C8H6O5Zn (C2/c): calculated and measured properties

Volume
- calculated, r²SCAN+rVV10: 9.91 Å³/atom
- lab: 10.34 Å³/atom (293 K, diffraction)